Computed values

cubic Mg₂PdAg (Fm-3m, No. 225) by r2SCAN => E_form -0.47 eV/atom
monoclinic SnSi₂O₆ (C2/c, No. 15) by r2SCAN+rVV10 => E_form -2.64 eV/atom
tetragonal Pb₂InI₅ (I4/mcm, No. 140) by r2SCAN+rVV10 => E_form -0.66 eV/atom
NiH (Fm-3m) by r2SCAN+rVV10 => E_form -0.03 eV/atom; vs lab value: formation enthalpy = -4.4 kJ/mol
UTiO5 (Pbcm) by r2SCAN+rVV10 => E_form -3.19 eV/atom
cubic NiSi₂ (Fm-3m, No. 225) by r2SCAN+rVV10 => E_form -0.36 eV/atom; vs lab value: formation enthalpy = -85.8 kJ/mol
orthorhombic AlOCl (Pmmn, No. 59) by r2SCAN+rVV10 => E_form -2.70 eV/atom; vs lab value: formation enthalpy = -794.8 kJ/mol, or -2.746 eV/atom (powder, 298 K, solution calorimetry)
KCl3 (Pnma) by r2SCAN+rVV10 => E_form -1.28 eV/atom